Q: What does HSE06 give for monoclinic Li2SiTe3 (Cc)?
A: The net spin moment is 0.00 μB per atom.

Task: estimate the r2SCAN+rVV10 result for tetragonal InCuGeTe4 (I-4).
Answer: net spin moment 0.00 μB per atom

Task: estimate the r2SCAN+rVV10 result for cubic CoSbTe (P213).
Answer: net spin moment 0.00 μB per atom

Task: estimate the r2SCAN+rVV10 result for KLiTe (P4/nmm).
Answer: net spin moment 0.00 μB per atom

Q: What does r2SCAN+rVV10 give for monoclinic Bi3Te2Se2 (C2/m)?
A: The net spin moment is 0.00 μB per atom.

Q: What does r2SCAN+rVV10 give for monoclinic strontium iridium oxide (Sr3Ir2O7) (P2/c)?
A: The net spin moment is 0.00 μB per atom.

Q: What does r²SCAN give for monoclinic potassium lithium zinc oxide (KLiZnO2) (C2/m)?
A: The net spin moment is 0.00 μB per atom.

Q: What does r²SCAN give for tetragonal neodymium iron silicide (NdFe2Si2) (I4/mmm) (remark: 4f moments left out)?
A: The net spin moment is 1.02 μB per atom.

Q: What does r²SCAN give for tetragonal Ta2La3P2N4 (I4/mmm)?
A: The net spin moment is 0.00 μB per atom.

Q: What does r²SCAN give for triclinic MgSb4O8 (P-1)?
A: The net spin moment is 0.00 μB per atom.

Q: What does r²SCAN give for La7PtNb24O72 (P1) (remark: the magnetic order is undecided)?
A: The net spin moment is 0.01 μB per atom.

Task: estimate the r2SCAN+D4 result for orthorhombic tantalum platinum telluride (TaPtTe5) (Cmcm).
Answer: net spin moment 0.00 μB per atom

Task: estimate the r²SCAN result for D022 Pt3V (I4/mmm).
Answer: net spin moment 0.00 μB per atom
Experimentally, it has a saturation moment per atom of 0.025 μB (4.2 K, high-field magnetization to 150 kOe).

Task: estimate the r2SCAN+rVV10 result for hexagonal KAu6In4 intermetallic (P-6m2).
Answer: net spin moment 0.00 μB per atom

Task: estimate the r²SCAN result for RbNbO3 (C2/m).
Answer: net spin moment 0.00 μB per atom

Q: What does HSE06+D3 give for Cd4TeSe2S (I-42m)?
A: The net spin moment is 0.00 μB per atom.